Benchmark for fluorite-type LuH2

Highest zone-center phonon (calculated without LO-TO splitting)
- calculated, WC: 1237 cm⁻¹
- calculated, AM05: 1201 cm⁻¹
- calculated, DFT-PBEsol: 1206 cm⁻¹
- calculated, PET-OMAD-S (machine-learned potential): 1192 cm⁻¹
- calculated, DFT-HSE06: 1216 cm⁻¹
- calculated, DFT-r2SCAN: 1225 cm⁻¹
- calculated, SevenNet-l3i5 (machine-learned potential): 1252 cm⁻¹
- calculated, CHGNet 0.3.0 (machine-learned potential): 788.6 cm⁻¹
- calculated, DFT-PBE: 1181 cm⁻¹
- calculated, DFT (LDA): 1231 cm⁻¹
- calculated, HISS: 1247 cm⁻¹
- calculated, vdW-DF-cx: 1242 cm⁻¹
- calculated, PET-OMat-S (machine-learned potential): 1185 cm⁻¹
- calculated, PET-MAD-S 1.6 (machine-learned potential): 1244 cm⁻¹
- measured: 1200 cm⁻¹ (powder, Raman spectroscopy)

Lattice constant a
- calculated, r²SCAN+rVV10: 4.976 Å
- calculated, PBE0: 5.025 Å
- calculated, RPBE: 5.065 Å
- calculated, HSEsol: 4.981 Å
- calculated, BLYP: 5.069 Å
- calculated, DFT (LDA): 4.909 Å
- calculated, DFT-PBEsol: 4.963 Å
- calculated, DFT-r2SCAN: 4.993 Å
- calculated, DFT-HSE06: 5.026 Å
- calculated, vdW-DF-cx: 4.973 Å
- calculated, B3LYP: 5.057 Å
- calculated, DFT-PBE: 5.017 Å
- calculated, revPBE+D3: 4.945 Å
- calculated, SCAN: 4.969 Å
- measured: 5.032 Å (cubic fluorite, powder XRD)
- measured: 5.033 Å (fluorite type)
- measured: 5.036 Å (face-centred cubic (fluorite type), powder, X-ray diffraction refinement)

Band gap
- calculated, DFT-PBE: 0.00 eV
- calculated, rMS-RPBEl: 0.00 eV
- calculated, AM05: 0.00 eV
- calculated, DFT-PBEsol: 0.00 eV
- calculated, PBEsol+D3(BJ): 0.00 eV
- calculated, DFT (LDA): 0.00 eV
- calculated, revPBE: 0.00 eV
- calculated, vdW-DF-cx: 0.00 eV
- calculated, HISS+SOC: 0.00 eV
- calculated, TPSS: 0.00 eV
- calculated, DFT-HSE06: 0.00 eV
- calculated, DFT-r2SCAN: 0.00 eV
- calculated, WC: 0.00 eV
- calculated, r²SCAN+D3(BJ): 0.00 eV
- measured: 0 eV (a metal, no gap)